Simulation summary

Q: What does PBEsol give for Sc5HfN6 (space group C2/m, monoclinic) (remark: without LO-TO splitting)?
A: The maximum zone-center phonon frequency (no LO-TO splitting) is 638 cm⁻¹.

Task: estimate the LDA result for an In_{i}⁰ center in Mg7In (space group C2/m, monoclinic) (32-atom cell, Mg-rich) (remark: doubtful: it includes the strain energy of another functional's geometry).
Answer: formation energy E_f 1.34 eV

Task: estimate the HSE06 result for a Gd_{Ti} center in Ruddlesden-Popper strontium orthotitanate (1 in 5).
Answer: calculated widest band gap in the vicinity of the Fermi level 2.647 eV, calculated highest occupied to lowest unoccupied eigenvalue gap 1.249 eV, total spin magnetic moment of the cell 6 μB and largest single-site spin moment (m_max) 6.648 μB
Experimentally, undoped Sr2TiO4 (I4/mmm) has a band gap of 3.52 eV (powder, 295 K, diffuse reflectance).

Task: estimate the HLE17 result for the (100) surface of Y4ScAs5 (space group I4/m) (9.0 Å film).
Answer: electron affinity χ 4.55 eV

Task: estimate the HSE06 result for Pb substituting for Bi in Sc4BiTe3 (space group I4/mmm) (1 in 4).
Answer: DOS within ~0.4 eV of E_F 0.512 states/eV per atom

Task: estimate the SOGGA result for a film, in (001) orientation, of Mg5TiIr6 (about 13 Å thick ({110} on the underlying cubic axes), with In for the outermost Mg).
Answer: electron work function 4.31 eV

Q: What does HSE06 give for ScZn2Ga2 (space group I4/mmm)?
A: The calculated E_gap is 0.00 eV.

Q: What does BEEF-vdW give for a Sb_{Te} center in Mg2Cd2S3Te (space group P3m1, trigonal) (1 in 4) (remark: doubtful: the moment doesn't fit the electron count, so bands are partly filled on this k-mesh)?
A: The total spin magnetic moment of the cell is 0.557 μB and the largest single-site spin moment (m_max) is 0.121 μB.